Computed values

ordered Sn$_{0.75}$Ge$_{0.25}$O$_{2}$ (Pmmm), (001) biaxial strain, ε$_{∥}$ = -1.5%, ε$_{⊥}$ = 0
functional: LDA
electron band mass: 0.19 m_e

ScNi$_{2}$ (Fd-3m), (001) biaxial strain, ε$_{∥}$ = +1%, ε$_{⊥}$ = 0
functional: PBE
density of states within about 0.2 eV of the Fermi energy: 0.801 states/eV per atom
E$_{strained}$ − E$_{unstrained}$: 2.611 meV/atom
avg. in-plane stress (+ = tension): 2.986 GPa

CoCu$_{2}$Al$_{6}$ (I4/mmm), P = 3 GPa
functional: MS2
atomic volume: 15 Å3/atom

SbVC$_{2}$, freestanding sheet
functional: SevenNet-l3i5 (machine-learned potential)
mean 2D Young's modulus: 86.01 N/m

GeSSe, freestanding sheet, -1% in-plane biaxial strain
functional: PBE+D3(BJ)
lowest optical phonon frequency at Γ (imaginary shown as negative): 99.67 cm^-1

ZrPtGe (F-43m)
functional: PBE
lowest optical phonon frequency at Γ (imaginary shown as negative): 172.3 cm^-1

thallium gallium ditelluride (P4/mmm)
functional: PBE
atomic volume: 32 Å3/atom
expt.: TlGaTe2 (I4/mcm): volume = 30.48 Å³/atom (diffraction)

orthorhombic magnesium silicon nitride (Pna2$_{1}$), +2% [100] uniaxial strain
functional: PBE
E$_{strained}$ − E$_{unstrained}$: 3.216 meV/atom
uniaxial stress (tension positive): 4.892 GPa